We ran hybrid DFT (HSE06) on U3ReO12 (Im-3m) (+0.75% biaxial strain in the (110) plane) and found that its largest on-site spin moment is 0.298 μB.
When TbAgS2 (R-3m) is calculated with hybrid DFT (HSE06), the largest on-site spin moment is 5.891 μB.
When Y2ZnMnO6 (C2/m) (spins ferromagnetic) is calculated with hybrid DFT (HSE06), the largest on-site spin moment is 2.926 μB.
When MgFeSn (P4/nmm) (spins up-up-down-down) is calculated with PBEsol+SOC, the largest on-site spin moment is 2.028 μB and the largest absolute orbital contribution to an atom's magnetic moment is 0.105 μB.
When Co4NiVS8 (R3m) is calculated with hybrid DFT (HSE06), the largest on-site spin moment is 2.241 μB.
When wolframite-type nickel tungstate (at 8 GPa) is calculated with DFT-PBEsol, the largest on-site spin moment is 1.478 μB. In experiments on NiWO4 (P2/c), the ordered moment is 2.25 μB (for Ni, by neutron diffraction, on a single crystal).
We ran r2SCAN+rVV10 on FeGe2F6 (P-1) and found that its largest on-site spin moment is 3.716 μB.
We ran hybrid DFT (HSE06) on Ta2Ag9Ni (P4/mmm) (on the lattice of Ta2Pt9Ni) (remark: doubtful) and found that its largest on-site spin moment is 1.513 μB.
When MgV2O5 (Cmcm) (-2.4% uniaxial strain along [001]) is calculated with vdW-DF-cx, the largest on-site spin moment is 0.988 μB.
When Li2NiBr5 (Cm) (-1.6% biaxial strain in the (010) plane) is calculated with hybrid DFT (HSE06), the largest on-site spin moment is 0.982 μB.
We ran r2SCAN+rVV10 on Rb2CoF6 (Fm-3m) (-1.2% uniaxial strain along [001]) and found that its largest on-site spin moment is 3.464 μB, its strain energy is 0.163 meV per atom and its axial stress under uniaxial loading (tensile positive) is -0.264 GPa.
When CuGeF4 (C2/c) (at 3 GPa) is calculated with DFT (r2SCAN), the largest on-site spin moment is 0.761 μB.
When Fe2Cr3O12 (P2_1/c) (on the lattice of Fe2Se3O12) is calculated with HISS, the largest on-site spin moment is 4.221 μB.
We ran hybrid DFT (HSE06) on KLaFeCl6 (P312) (on the lattice of KYFeCl6) and found that its largest on-site spin moment is 3.651 μB.
When Zr2Ti2CrN5 (Cm) (spins 120° spiral) is calculated with DFT (r2SCAN), the largest on-site spin moment is 2.310 μB and the E − E(FM start) is 86.55 meV per Cr atom.
When Mg2NiO3 (P-3m1) is calculated with hybrid DFT (HSE06), the largest on-site spin moment is 1.694 μB.